| formula | space group | system | observed | functional | result |
|---|---|---|---|---|---|
| Li2ZrF6 | P-31m | - | - | r²SCAN | highest phonon at Γ with LO-TO splitting 633 cm⁻¹ |
| Cu2O(SO4) | C2/m | - | - | optB88-vdW | calculated band gap 0.31 eV |
| NaCl-type CeN | - | r2SCAN-optimized structure | band gap 0 eV (a metal, no gap) | PBEsol-1/2 | calculated band gap 0.00 eV |
| Ba5In4Te4S7 | Imm2 | - | band gap 2.13 eV (optical absorption edge) | HSE06+D3 | calculated least direct gap 2.15 eV |